DFT results

## Li2HOI (Pnma), (001) surface, 6.5 Å film
r2SCAN results
surface energy: 0.23 J/m2

## CdZnTe2 (P3m1), (11-20) surface, 4.4 Å film
PBE results
computed smallest direct gap: 2.676 eV

## GaInO₃ (Cm), neutral indium vacancy (V_In) (4-fold site), supercell size: 30 atoms, reference: pure elements
SevenNet-l3i5 (machine-learned potential) results
E_f: 7.44 eV

## orthorhombic tungsten telluride, two-dimensional structure, 3-layer slab
PBE+D3(BJ) results
DOS within ~0.2 eV of EF: 0.204 states/eV per atom

## byströmite (magnesium antimonate), (100) surface, film thickness 7.0 Å
r²SCAN+D4 results
remark: doubtful: it includes the strain energy of another functional's geometry
surface energy: 1.68 J/m2

## GaInPAs(010) (Cm), film thickness 8.2 Å
r2SCAN results
CBM depth below vacuum: 3.66 eV

## Ga₂TeSe (P3m1)
PBE+D3(BJ) results
computed largest gap near EF: 0.308 eV
computed E_LUMO − E_HOMO: 0.308 eV
observed: GaTe0.5Se0.5 (alloy, monoclinic, C2/m): band gap 1.8 eV (nanostructure, photoluminescence)

## HfSeTe, substitutional iodine impurity at the tellurium site (I_Te) in a sheet, 25% I-doped
SCAN results
remark: doubtful
work function: 4.44 eV

## Ge₅C (P3m1)
PBEsol results
DOS within ~0.2 eV of EF: 0.104 states/eV per atom

## HfZr2N3 (I4/mmm), neutral N vacancy (next to 1 Hf and 5 Zr), 30-atom cell
r2SCAN results
DOS within ~0.4 eV of EF: 0.318 states/eV per atom

## Pt₃CrSe₈, two-dimensional structure
r2SCAN results
remark: not the ground state; doubtful
DOS within ~0.4 eV of EF: 0.385 states/eV per atom
spin polarisation in the vicinity of the Fermi level: 33.12 %

## SnTiSr₂O₆(100) (I4/m), film thickness 5.6 Å
PBEsol results
CBM depth below vacuum: 2.41 eV

## rock salt magnesium selenide
revPBE results
V/N: 21.3 Å^3/atom

## YScAl4N6 (Pm)
PET-MAD-S 1.6 (machine-learned potential) results
ΔEf: -1.47 eV/atom

## MoWTeSe₃ (Cm)
PBE0@PBE results
computed largest gap near EF: 1.896 eV
computed E_LUMO − E_HOMO: 1.896 eV

## SnTi₂ZrTe₈ (P2/m)
PBE+D3(BJ) results
V/N: 28.1 Å^3/atom

## PbSi₄CGe₄ (Imm2)
r2SCAN results
a-axis lattice constant: 3.778 angstrom
lattice parameter b: 3.915 angstrom
c: 27.84 angstrom

## Al₆PAs₅ (Pm)
GFN1-xTB (tight binding) results
bulk modulus K: 68 GPa

## NiW(110) (P4/mmm), film thickness 3.7 Å
AM05 results
DOS within ~0.2 eV of EF: 1.299 states/eV per atom

## dimanganese antimonide(100) (P4/nmm), film thickness 9.7 Å
r2SCAN results
remark: not the ground state; doubtful: the cells may differ in a second way, such as a distortion that only some of them made, so their differences needn't come from the stated change
net magnetization: 2.24 μB/atom

## WRuO4 (Cmmm)
PBE results
DOS within ~0.2 eV of EF: 0.441 states/eV per atom

## Sn2Si4C3Ge3 (Cm)
r2SCAN results
remark: doubtful: it includes the strain energy of another functional's geometry
ΔEf: 0.47 eV/atom

## ScZnInO4 (R3m)
r2SCAN results
V/N: 12.6 Å^3/atom

## ZnLi₂Si₃(112̄0) (P3m1), film thickness 6.1 Å
PBE results
work function: 4.38 eV

## NiRuSi₄(101) (P4/mmm), film thickness 6.3 Å
MACE-MPA-0 (machine-learned potential) results
surface energy: 1.12 J/m2

## Ge2SiN4 (Imma)
PBEsol results
a-axis lattice constant: 5.705 angstrom
lattice parameter b: 5.731 angstrom
c: 8.092 angstrom

## Si7C (P-43m), neutral C interstitial, 32-atom cell, Si-rich
PBE results
E_f: 0.13 eV

## GeSn₂S₃Se₃ (Cm), two-dimensional structure, 2-layer slab
LDA results
remark: doubtful
ionization energy: 5.95 eV

## AlCu₂ScO₄ (C2/m)
PBEsol results
shortest interatomic distance d_min: 1.833 angstrom

## Al₃NiRu (I4mm), neutral ruthenium on the nickel site (Ru_Ni), 25-site supercell
r2SCAN results
DOS within ~0.4 eV of EF: 0.298 states/eV per atom

## GaTlGe₂Te₂ (R3m)
PBE+D3(BJ) results
a-axis lattice constant: 4.164 angstrom
c: 35.39 angstrom
calculated density: 6.323 g/cm³
mean nearest-neighbour distance: 2.614 angstrom
average layer spacing d_avg: 11.79 angstrom

## ZrHfGe₂O₈ (I4̄m2), substitutional antimony impurity at the germanium site (Sb_Ge) (site 1 of 2), substitution level 1/6
PBEsol results
remark: doubtful: the moment doesn't fit the electron count, so bands are partly filled on this k-mesh
net spin magnetisation per cell: 0.776 μ_B
largest local spin magnetic moment μ_spin: 0.133 μ_B